[rev-vdW-DF2] GeSb4S7 in P-3m1: atomic volume = 24 Å^3/atom
[r2SCAN+D3(BJ)-ATM] titanium(III) sulfide in R3̄, no. 148, uniaxially strained by +3% along [112̄0]: atomic volume = 18 Å^3/atom
[WC] ZrMn6Ge6 in P6/mmm, spins 120° order: atomic volume = 14 Å^3/atom [experiment: ZrMn6Ge6 (P6/mmm): volume = 14.27 Å³/atom (diffraction)]
[MACE-MPA-0 (machine-learned potential)] AuHfSiAs in P4/nmm, no. 129: atomic volume = 18 Å^3/atom
[HISS] ordered EuMg₀.₅Zn₀.₅Al₃ in C222, no. 21: atomic volume = 22 Å^3/atom
[PET-OMat-S (machine-learned potential)] Ag2Au5 in R-3m: atomic volume = 18 Å^3/atom
[DFT (LDA)] Pd₆FeSb in P4/mmm, no. 123, biaxially strained by +3% in the (001) plane: atomic volume = 15 Å^3/atom
[DFT (r2SCAN)] PbPd₂Lu₂Li₂Si in R3m, no. 160: atomic volume = 17 Å^3/atom
[WC] YbFCl in P4/nmm, no. 129, at 12 GPa: atomic volume = 15 Å^3/atom
[DFT (LDA)] zirconium dodecaboride in Fm3̄m, no. 225: atomic volume = 8 Å^3/atom [experiment: volume = 7.82 Å³/atom (293 K, diffraction)]
[DFT (r2SCAN)] Pd₉MnTa₂ in I4/mmm, no. 139, uniaxially strained by +1.2% along [100] (remark: not the ground state): atomic volume = 15 Å^3/atom
[hybrid DFT (HSE06)] alpha-MoB2 in P6/mmm: atomic volume = 9 Å^3/atom [experiment: volume = 8.14 Å³/atom (diffraction)]
[PET-MAD-S 1.6 (machine-learned potential)] InCuSeS in P4̄, no. 81: atomic volume = 23 Å^3/atom
[DFT (r2SCAN)] Ga₂Hf₅B₃ in R3̄m, no. 166: atomic volume = 17 Å^3/atom
[DFT-PBEsol] Pt₇GeSi₆ in P4/mmm, no. 123: atomic volume = 15 Å^3/atom
[PET-OMat-S (machine-learned potential)] MoTa₇ in I4/mmm, no. 139, biaxially strained by +0.5% in the (001) plane: atomic volume = 18 Å^3/atom
[DFT-PBEsol] ordered ZrIn₀.₅Al₀.₂₅Ga₀.₂₅ in Cmmm, no. 65: atomic volume = 20 Å^3/atom
[DFT (r2SCAN)] PdErSb in F4̄3m, no. 216: atomic volume = 23 Å^3/atom
[hybrid DFT (HSE06)] copper molybdate in Cmcm, no. 63: atomic volume = 13 Å^3/atom [experiment: CuMoO4 (P-1): volume = 11.13 Å³/atom (diffraction)]
[TM] TaPt3 in Pm-3m: atomic volume = 15 Å^3/atom [experiment: TaPt3 (Pmmn): volume = 15.39 Å³/atom (diffraction)]
[PET-MAD-S 1.6 (machine-learned potential)] fcc hafnium: atomic volume = 22 Å^3/atom [experiment: Hf (P63/mmc): volume = 22.38 Å³/atom (diffraction)]
[MACE-MPA-0 (machine-learned potential)] Al₄Ga₃P₆As in R3m, no. 160, biaxially strained by +3.6% in the (0001) plane: atomic volume = 22 Å^3/atom
[DFT (r2SCAN)] AuAgAl₂O₄ in P6̄m2, no. 187: atomic volume = 11 Å^3/atom
[AM05] half-Heusler PbPtHf in F4̄3m, no. 216: atomic volume = 22 Å^3/atom